DFT results

With r2SCAN+D3(BJ)-ATM, we obtain for Hg3Zn3Se2Te4 (space group #25) a calculated widest gap near the Fermi level of 0.213 eV and a calculated gap between filled and empty levels of 0.213 eV.

With PBEsol, we obtain for Rb2CuAuCl6 (space group I4/mmm) a calculated widest gap near the Fermi level of 1.510 eV.

With HSE06, we obtain for Mg3Cd4ZnO8 (space group #25) a calculated widest gap near the Fermi level of 2.011 eV and a calculated gap between filled and empty levels of 2.011 eV.

Measurements on undoped CuInS2 (chalcopyrite, I-42d) find a band gap of 1.5 eV. Calculations on a Cd-for-In substitution (Cd_In) in CuAu-ordered copper indium disulfide (space group #115) (1 in 8) with HSE06 yield a calculated widest gap near the Fermi level of 1.214 eV and a calculated gap between filled and empty levels of 0.000 eV.

Measurements on MgMoO4 (C2/m) find an optical gap of 4.97 eV (the energy at which the edge's Urbach tails converge, from 100 to 500 K, by optical absorption, on a single crystal). With HSE06, we obtain for a Ga-for-Mg substitution (Ga_Mg) (site 1 of 2) in beta-magnesium molybdate (1 in 8) a calculated widest gap near the Fermi level of 4.478 eV, a calculated gap between filled and empty levels of 0.085 eV, a net spin moment of the cell of 1 μB and a largest spin moment on one atom of 0.153 μB.

In experiments on undoped AgAlO2 (orthorhombic β, Pna21), the band gap is 2.95 eV. With PBEsol, we obtain for a Nb-for-Ag substitution (Nb_Ag) in silver aluminum oxide (space group #33) (1 in 8) a calculated widest gap near the Fermi level of 0.437 eV and a calculated gap between filled and empty levels of 0.000 eV.

Calculations on Au substituting for Ag (site 2 of 2) in Ag2CuPTe4 (space group I-4) (1 in 8) with HSE06 yield a calculated widest gap near the Fermi level of 0.372 eV and a calculated gap between filled and empty levels of 0.372 eV.

Calculations on Ba substituting for K in KHClI (space group Pm) (1 in 8) with DD-PBE0 yield a calculated widest gap near the Fermi level of 4.958 eV, a net spin moment of the cell of 1 μB and a largest spin moment on one atom of 0.049 μB.

Calculations on Au substituting for Mg in MgC2 (space group P42/mnm) (6.25% Au) with HSE06 (remark: doubtful) yield a calculated widest gap near the Fermi level of 1.462 eV.

Calculations on a F-for-O substitution (F_O) (3-fold site) in grattarolaite (Fe3PO7) (14.3% F) with mBJ (remark: not the ground state) yield a calculated widest gap near the Fermi level of 0.851 eV and a calculated gap between filled and empty levels of 0.851 eV.

Measurements on undoped GaN (zincblende, F-43m) find a band gap of 3.23 eV (direct, modulated photoreflectance). Calculations on a vanadium-for-Ga substitution in zinc-blende gallium(III) nitride (1 in 16) with PBEsol yield a calculated widest gap near the Fermi level of 1.970 eV and a calculated gap between filled and empty levels of 0.000 eV.

Experimentally, undoped AgAlGeSe4 (phase not stated) has a band gap of 2.02 eV. With ωB97X, we obtain for the neutral Ge vacancy (V_Ge) in AgAlGeSe4 (space group #82) (35-atom cell) a calculated widest gap near the Fermi level of 6.594 eV and a calculated gap between filled and empty levels of 6.594 eV.

Calculations on the neutral F vacancy (V_F) in POF (space group #4) (36-atom cell) with LDA (remark: doubtful) yield a calculated widest gap near the Fermi level of 1.580 eV.

As measured, undoped SrHfO3 (cubic perovskite, Pm-3m) has a band gap of 6.1 eV. With B3PW91, we obtain for a Ba-for-Sr substitution (Ba_Sr) (8-fold site) in strontium hafnium oxide (space group #63) (1 in 8) a calculated widest gap near the Fermi level of 5.792 eV and a calculated gap between filled and empty levels of 5.792 eV.

With GW (G0W0@r2SCAN), we obtain for TlHgInCl6 (space group #149) a calculated widest gap near the Fermi level of 4.607 eV and a calculated gap between filled and empty levels of 4.607 eV.

In the lab, undoped BaHgSnS4 (Ama2) shows a band gap of 2.77 eV (powder). With PBE0, we obtain for a Bi-for-Sn substitution (Bi_Sn) in BaHgSnS4 (space group #40) (1 in 4) (remark: doubtful) a calculated widest gap near the Fermi level of 1.550 eV.